According to DFT-r2SCAN, Sn2GeSiO8 in C2/m, No. 12 has a lowest zone-center optical phonon frequency (negative if imaginary) of 129.3 cm-1, a κ_l,avg (300 K) of 25.60 W m-1 K-1 and a Tr(κ_L)/3 at 300 K with zero isotopic mass variance of 26.45 W m-1 K-1.

Measurements on GaAlO3 (alloy, R-3c) find a band gap of 6.45 eV (film, XPS energy-loss onset). According to M06-2X, GaAlO3 in R3m (at 2 GPa) has a computed lowest direct band-gap energy E_dir of 8.134 eV.

In the lab, PtFe (L1_0, P4/mmm) shows a saturation moment per atom of 1.7 μB (approximate value, magnetometry). According to PBEsol+SOC, PtFe in Fddd, No. 70 has a net magnetization of 1.62 μB per atom.

At the DFT-HSE06 level, GaNb in Cmcm, No. 63 ((010) in-plane biaxial strain of -1.5%) shows a volume of 16.1 A^3/atom.